DFT results

formula	symmetry	case	method	remark	result	experimental value
orthorhombic CoFe	#65	(100)-oriented surface, d_slab = 8.3 Å	PBEsol	-	specific surface energy 2.93 J/m²	-
In4AlGaN6	Cm	-	PBE	-	incompressibility 139 GPa	-
trigonal ordered GaSe0.75S0.25	#156	neutral vacant selenium site (site 3 of 3), pure-element reservoirs, 32-atom supercell	r2SCAN+D4	doubtful: it includes the strain energy of another functional's geometry	formation energy 3.26 eV	-
A15 GaV3	-	substitutional mercury impurity at the gallium site, doped with 12.5% mercury	PBE	-	cell parameter a 4.807 Å; mean dopant-site bond length (CN = 12) 2.773 Å; per-atom volume change ΔV/V_0 1.286 %	-
monoclinic NbSe4V	#14	(001)-oriented surface, d_slab = 11.5 Å	PBEsol	-	work function 5.02 eV	-
Na2ReI6	-	sheet	HSE06	-	EA 4.64 eV	-
tetragonal BiK4O12Sb2Ta	#139	-	PBE	-	average volume per atom 13.6 A^3/atom	-
monoclinic ordered MoSe1.25S0.75	#8	substitutional antimony impurity at the molybdenum site (site 2 of 4), 1 out of 8	PBE+D3(BJ)	doubtful: the moment doesn't fit the electron count, so bands are partly filled on this k-mesh	total magnetic moment per cell 0.875 Bohr magnetons; maximum local spin moment 0.181 Bohr magnetons	-
LiGa3	Pm-3m	(111) surface, 7.0 Å film	PBE	-	work function 3.92 eV	-
In2GaP3	I-4m2	(100) surface, 8.2 Å film	PBE	-	mean nearest-neighbor separation 2.466 Å; slab thickness between the outermost nuclei 6.714 Å; smallest interatomic separation 2.360 Å	-
trigonal Cd4SSe5Zn2	#156	substitutional magnesium impurity at the zinc site (site 2 of 2), 1 out of 6	PBEsol	-	energy of substitution -1.22 eV	-
open-framework Si (Si24)	#63	neutral vacancy (site 2 of 3), 36 atoms/cell	PBE	doubtful: the moment doesn't fit the electron count, so bands are partly filled on this k-mesh	calculated energy gap between occupied and unoccupied states 0.000 eV	-
rhombohedral GeMg2O6Ti	#146	substitutional copper impurity at the magnesium site (site 1 of 2), 1 out of 8	PBE	-	total magnetic moment per cell 1 Bohr magnetons; maximum local spin moment 0.585 Bohr magnetons	-
monoclinic ordered SnS1.5Se0.5	#8	-	r2SCAN+rVV10	-	E_f -0.56 eV atom⁻¹	-
WMoO6	Cmcm	Nb substituting for W, 1 in 4	PET-MAD-S 1.6 (machine-learned potential)	-	energy of substitution -0.20 eV	-
Ga2Al5PAs6	Cm	-	PET-OMAD-S (machine-learned potential)	-	Voigt–Reuss–Hill shear modulus 37.15 GPa; Young's modulus E in the Hill approximation 94.35 GPa; largest normal-mode wavenumber at the simulation cell's Brillouin-zone center 414.1 1/cm; Voigt-Reuss-Hill Poisson ratio ν_VRH 0.270; empirically estimated Vickers hardness 5.610 GPa; polycrystalline longitudinal sound velocity 5.438 km/s	-
Li8SiGeO8	Amm2	-	HSE06@PBE	-	calculated energy band gap 6.28 eV	-
orthorhombic Cs3F2H	#71	-	LDA	-	incompressibility 25 GPa	-
trigonal ordered Sn0.2Si0.8C	#156	-	LDA	-	calculated width of the largest electronic gap close to E_F 1.104 eV; calculated energy gap between occupied and unoccupied states 1.104 eV	-
zircon-type O4PSc	-	-	SevenNet-0 (machine-learned potential)	-	E_f -2.94 eV atom⁻¹	-
monoclinic FeGePtSi	#4	(100)-oriented surface, d_slab = 4.7 Å	PBE	doubtful: the gap is so narrow that the bands may be crossed or inverted	calculated E_g^dir 0.198 eV	-
monoclinic ordered Ga0.5Al1.5O3	#8	neutral vacant aluminum site (site 1 of 3), pure-element reservoirs, 30-atom supercell	RPBE	doubtful: it includes the strain energy of another functional's geometry	formation energy 11.39 eV	-
orthorhombic CdO3Zn2	#44	substitutional indium impurity at the zinc site, 1 out of 10	MACE-MPA-0 (machine-learned potential)	-	energy of substitution 0.04 eV	-
rhombohedral C2N3Zr5	#166	neutral vacant zirconium site (site 3 of 3), 40 atoms/cell	PBE	-	average outward displacement of the defect's nearest neighbors 0.117 Å; largest atomic shift in the host crystal 0.117 Å	-
monoclinic Mg2O3Zn	#12	neutral vacant oxygen site (next to 3 Mg and 3 Zn), -1% equibiaxial strain in (11-20) ∥ cubic {110}, supercell size: 24 atoms	PBEsol	-	average outward displacement of the defect's nearest neighbors -0.045 Å; largest atomic shift in the host crystal 0.177 Å	-
MgZn2Te3	P3m1	neutral Zn vacancy (site 4 of 4), 36-atom cell	PBEsol	-	calculated width of the largest electronic gap close to E_F 1.001 eV; calculated energy gap between occupied and unoccupied states 0.000 eV	-
CuPt-ordered InGaAs2	R3m	(11-20) surface, 6.3 Å film	LDA	-	EA 4.79 eV	-
orthorhombic Co4Cu	#71	(001)-oriented surface, d_slab = 18.2 Å	LDA	-	magnetic moment per atom 1.28 μB per atom	-
TiSnS3Se	P3m1	neutral S vacancy (site 1 of 3), under +1.6% of biaxial strain in the (0001) plane, 24-atom cell	PBE0	doubtful: the cells may differ in a second way, such as a distortion that only some of them made, so their differences needn't come from the stated change	calculated width of the largest electronic gap close to E_F 1.614 eV; calculated energy gap between occupied and unoccupied states 1.614 eV	-
beta-ClNZr	-	substitutional bromine impurity at the chlorine site, 1 out of 8	PBE+D3(BJ)	-	energy of substitution 0.34 eV	-
rhombohedral BiSbSnTe4	#160	atomically thin sheet, number of layers: 2	r2SCAN+rVV10	doubtful	ionization potential (IP) 4.84 eV	-
WS2	P63/mmc	-	GLLB-SC	-	harmonic mean of the directional hole effective masses 0.662 m₀	WS2 (single layer, P63/mmc): hole mass 0.39 m_e (monolayer, film, 300 K, parabolic fit of ARPES bands)